Simulation summary

[DFT (r2SCAN)] RbKTe3 (Pmmn): E_form = -0.86 eV atom⁻¹
[DFT (PBE)] B2Ir3Tm (P6/mmm): atomic volume = 13.4 Å3/atom
[r2SCAN+rVV10] Ba5Sb4 (Cmce): ρ = 5.32 g/cm^3, ΔE vs. competing phases = -38 meV/atom, cohesion energy = 3.79 eV atom⁻¹ [experiment: Ba5Sb4 (Gd5Si4 type, Pnma): density = 5.37 g/cm³ (X-ray density, X-ray diffraction)]
[HSE06+D3] tetragonal BaF4Sn: E_form = -3.24 eV atom⁻¹
[DFT (r2SCAN)] B4Cd5Ti3 (P-6m2): calculated VBM–CBM gap = 0.00 eV
[DFT (r2SCAN)] Ni3S2Sb2 (I213): magnetic moment per atom = 0.00 μB per atom
[r2SCAN+U] zircon-type CeO4V: calculated lowest direct bandgap = 0.37 eV [experiment: band gap = 1.8 eV (powder, diffuse reflectance)]
[r2SCAN+rVV10] I3NbO (P-421m): E_form = -1.21 eV atom⁻¹
[r2SCAN+U] Cr2O6Si (P42/mnm): E_form = -2.34 eV atom⁻¹
[DFT (r2SCAN)] CuF3Tl (I4/mcm): magnetic moment per atom = 0.00 μB per atom
[DFT (PBE)] Pd2Si (P-62m): E_form = -0.69 eV atom⁻¹ [experiment: formation enthalpy = -240 kJ/mol, or -0.828 eV/atom (298 K)]
[DFT (r2SCAN)] PdTl2Pb (Cmce): atomic volume = 25.8 Å3/atom